formula, symmetry, system, theory, remark, result, experimental value
cubic elpasolite Rb2KVF6, -, -, WC, -, net moment 0.2 μB/atom, -
lanthanum bismuth aluminum oxide LaBiAl2O6, "P4/mmm, tetragonal", on the lattice of LaYAl2O6, r2SCAN meta-GGA, -, mean electron mass 0.44 m_e, -
CaCO3 (calcium carbonate), "Pnma, orthorhombic", -1.6% biaxial strain in the (001) plane, r2SCAN meta-GGA, -, lattice constant a 6.496 Å; lattice constant b 8.381 Å; lattice constant c 4.555 Å; density 2.681 g/cm³; mean distance to the nearest neighbour 1.502 Å; shortest distance from C to its first shell of neighbours 1.284 Å, "CaCO3 (Pnma): a = 7.158, b = 8.476, c = 4.129 Å (diffraction, on the paper's own axes); unstrained CaCO3 (aragonite, Pnma): density = 2.93 g/cm³ (specific gravity)"
Sn4S5Se3, "R3m, rhombohedral", -0.75% uniaxial strain along [1-100], DFT-LDA, -, "hole mass (harmonic mean over directions) 0.710 m_e; energy relative to the unstrained cell 0.316 meV/atom; uniaxial stress, positive in tension -0.571 GPa", -
scandium aluminum oxide ScAl3O6, "R32, rhombohedral", R32 order with 50% unlike pairs, r2SCAN meta-GGA, doubtful: it includes the strain energy of another functional's geometry, energy relative to the R3 order 40.87 meV/atom, -
lithium niobium bismuth oxide Li2NbBiO6, "R3, rhombohedral", -0.5% biaxial strain in the (0001) plane, DFT (PBEsol), -, calculated band gap 1.6 eV, -
VTiCN, "R3m, rhombohedral", -1.2% uniaxial strain along [0001], DFT (PBE), -, density of states within about 0.2 eV of the Fermi level 0.435 states/eV per atom; mean Fermi velocity 4.220 10⁵ m/s, -
Ge3Si5, Amm2, -, MACE-MPA-0 (machine-learned potential), -, volume 21 Å³/atom, -
SeO2 (selenium(IV) oxide), "Pmc2_1, orthorhombic", -, GW (G0W0 from PBE), -, calculated band gap 5.1 eV, -
Ni-Ag-Cu compound NiAgCu2, "I-4m2, tetragonal", +1.2% uniaxial strain along [110], r2SCAN meta-GGA, -, lattice constant a 3.734 Å; lattice constant c 7.273 Å; density 9.619 g/cm³; mean distance to the nearest neighbour 2.606 Å; shortest distance from Cu to its first shell of neighbours 2.606 Å; longest distance from Cu to its first shell of neighbours 2.654 Å, -
LiAgF4, P21/c, +3% uniaxial strain along [100], PBE+D3(BJ), doubtful, hole mass (harmonic mean over directions) 5.464 m_e, -
lithium silver oxide Li7AgO4, "P-43m, cubic", -, PBE+D3(BJ), -, energy of formation -1.6 eV/atom, -
lanthanum ruthenium aluminum oxide La2RuAlO6, "I4/m, tetragonal", +0.75% biaxial strain in the (001) plane, DFT (PBEsol), -, "density of states within about 0.2 eV of the Fermi level 0.427 states/eV per atom; spin polarisation near the Fermi level -82.75 %; largest spin moment on one atom 0.705 μB; energy relative to the unstrained cell 1.368 meV/atom; mean in-plane stress, positive in tension 2.470 GPa", -
spinel germanium(IV) nitride, -, -, DFT (PBEsol), without LO-TO splitting, top optical phonon 825 cm-1, "highest zone-centre phonon = 854 cm⁻¹ (polycrystal, Raman)"
Ga3AlO6, Cm, -, DFT (PBE), -, mean electron mass 0.28 m_e, -
silver lithium copper sulfide AgLiCuS2, "I-4m2, tetragonal", at 4 GPa, DFT (PBEsol), -, density of states within about 0.2 eV of the Fermi level 0.532 states/eV per atom, -
hafnium zirconium niobium oxide HfZrNb2O8, "Pm, monoclinic", -, MACE-MPA-0 (machine-learned potential), -, lowest optical phonon at the zone centre (negative if imaginary) 79.47 cm⁻¹, -
rhombohedral barium titanium oxide, -, -3% biaxial strain in the (0001) plane, DFT (PBE), -, strain normal to the (0001) plane 0.931 %, -
ZnSe (zinc(II) selenide), "P6_3/mmc, hexagonal", -, DFT-LDA, doubtful, density of states within about 0.2 eV of the Fermi level 0.117 states/eV per atom, -
Li5PS4Cl2, "Amm2, orthorhombic", -, r2SCAN meta-GGA, -, lattice constant a 7.163 Å; lattice constant b 10.37 Å; lattice constant c 5.943 Å; density 1.992 g/cm³; mean distance to the nearest neighbour 2.219 Å; shortest distance from S to its first shell of neighbours 2.049 Å, -
Ge2SeS, "Pmc2_1, orthorhombic", -1.2% biaxial strain in the (001) plane, rev-vdW-DF2, -, lattice constant a 3.742 Å; lattice constant b 4.297 Å; lattice constant c 10.87 Å; density 4.869 g/cm³; mean distance to the nearest neighbour 2.481 Å; shortest distance from Ge to its first shell of neighbours 2.436 Å, -
scandium gallium aluminum nitride Sc2GaAlN4, "R3m, rhombohedral", at 6 GPa, DFT (PBE), -, lattice constant a 3.061 Å; lattice constant c 29.75 Å; density 5.007 g/cm³; mean distance to the nearest neighbour 2.140 Å; shortest distance from Al to its first shell of neighbours 2.093 Å; longest distance from Al to its first shell of neighbours 2.094 Å, -
Al4PAs3, Cm, -0.75% biaxial strain in the (001) plane, DFT (PBEsol), -, longest distance from As to its first shell of neighbours 2.458 Å; strain normal to the (001) plane 0.626 %, -
CdSiN2, "P3m1, trigonal", -, DFT (PBEsol), -, bulk modulus 152 GPa, -